Calculated properties

As measured, Ba2ZrO4 (I4/mmm) has a volume of 17.16 Å³/atom (diffraction). GGA-PBEsol predicts that Ruddlesden-Popper Ba2ZrO4 has a volume per atom of 17 Å^3/atom.
HSE predicts that the (010) surface of NbPtGe [Pnma] (7.9 Å film) has a workfunction of 4.4 eV.
rev-vdW-DF2 gives a neutral Se-on-W antisite defect in hexagonal TaWSe4 [P-6m2] (24-atom cell, from the pure elements) a ΔEf of 4.1 eV.
GGA-PBEsol predicts that the (100) surface of SrAu2Zn2 [P4/nmm] (6.8 Å film) has a surface energy of 0.8 J/m².
BEEF-vdW gives rhombohedral Y4PtZn2Al [R-3m] a DOS within ~0.2 eV of EF of 0.552 states/eV per atom.
HSE predicts that a (11-20) film of Y4PdCu2Zn (about 7 Å thick ({110} on the underlying cubic axes), with Ag for the outermost Cu) has a DOS within ~0.2 eV of EF of 0.661 states/eV per atom.
evGW0@r2SCAN predicts that a neutral O vacancy (site 5 of 6) in orthorhombic ordered Hf0.75Zr0.25O2 [Amm2] (24-atom cell) has a calculated E_LUMO − E_HOMO of 2.928 eV.
r²SCAN predicts that a (11-20) slab of rhombohedral AgInSeTe [R3m] (6.7 Å film) has a calculated bandgap energy of 0.7 eV.
HSE gives orthorhombic HfTaCr [Imma] a DOS within ~0.4 eV of EF of 0.598 states/eV per atom.
HSE gives a (100) slab of tetragonal Cd2Hg2ZnSe5 [I-4m2] (6.4 Å film) an average nearest-neighbor distance of 2.564 Å, a film thickness (nucleus to nucleus) of 4.709 Å and a minimum nearest-neighbour distance of 2.435 Å.
MACE-MPA-0 (machine-learned potential) gives Cd substituting for Mg in Mg2Au9Ag [P4/mmm] (1 in 4) a substitutional energy of 1.1 eV.
HSE gives tetragonal ordered Si0.5Ge0.5 [P-4m2] a unit-cell parameter a of 3.927 Å and a unit-cell parameter c of 11.11 Å.
GGA-PBEsol gives a (110) slab of tetragonal Ti4MoNi [P4/mmm] (8.7 Å film) a calculated bandgap energy of 0.0 eV.
GGA-PBEsol gives Ti substituting for In in TiAl3-type Pd3In [I4/mmm] (1 in 8) a substitutional energy of -0.5 eV.
HSE12s predicts that a (110) slab of tetragonal PtPd5Ag4 [P4/mmm] (3.9 Å film) (remark: doubtful) has a DOS within ~0.2 eV of EF of 0.434 states/eV per atom.
LDA predicts that a (110) slab of monoclinic CuIn3 [P21/m] (7.1 Å film) (remark: doubtful: it includes the strain energy of another functional's geometry) has a surface energy of 0.7 J/m².
PET-MAD-S 1.6 (machine-learned potential) gives triclinic ordered V2Al0.5Ga2.5 [P1] a transverse elastic wave velocity in the polycrystal of 3.166 km s⁻¹ and a Debye temperature (elastic) of 432.5 K.
r²SCAN gives Zr6SnGeSi2 [Amm2] a heat of formation of -0.8 eV atom⁻¹.
MS-PBEl predicts that MgPdCuO4 [Imma] has a maximum local spin moment of 0.662 Bohr magnetons.
As measured, undoped Sr2SnO4 (Cmce) has an optical gap of 4.6 eV (roughly, at an unstated temperature, by optical absorption). MS0 predicts that Hf substituting for Sn in Sr2SnO4 [P42/ncm] (1 in 4) has a calculated largest spacing between adjacent energy levels near the Fermi level of 3.767 eV and a calculated E_LUMO − E_HOMO of 3.767 eV.
rMGGAC predicts that tetragonal Cr4Al [I4/m] has a DOS within ~0.2 eV of EF of 0.596 states/eV per atom.
HISS gives an ultrathin sheet of monoclinic SnMoS3Se [C2/m] (2 layers) a workfunction of 6.3 eV.
GGA-PBEsol gives Zr substituting for Hg in HgTe [P3221] (1 in 12) (remark: doubtful) a unit-cell parameter a of 4.369 Å and a change in average atomic volume of -3.297 %.
In the lab, Cd5SeTe4 (alloy, F-43m) shows a band gap of 1.43 eV (photoluminescence). r²SCAN gives Cd5SeTe4 [Imm2] a calculated bandgap energy of 1.0 eV.